r²SCAN+U gives Cr2O3 in Ia-3 a shear modulus of 116 GPa, a Young's modulus of 296 GPa, a Poisson ratio of 0.28, a density of 5.03 g/cm³, a hydrostatic bulk modulus of 219 GPa and a universal anisotropy index of 0.07. Measurements on Cr2O3 (R-3c) find a Young's modulus of 276 GPa (possibly elevated), a Poisson's ratio of 0.266 (isotropic average of measured elastic constants), a density of 5.1 g/cm³ (pigment) and a bulk modulus of 231 GPa (powder, X-ray diffraction under hydrostatic compression). Measurements on Cr2O3 (α-alumina structure, R-3c) find a shear modulus of 130 GPa (polycrystal, 300 K). DFT (r2SCAN) gives Zr3NiPtAuZn3 in P-6, No. 174 a shear modulus of 57.6 GPa, a Young's modulus of 153 GPa, a Poisson ratio of 0.33, a density of 10 g/cm³, a hydrostatic bulk modulus of 146 GPa and a universal anisotropy index of 0.54.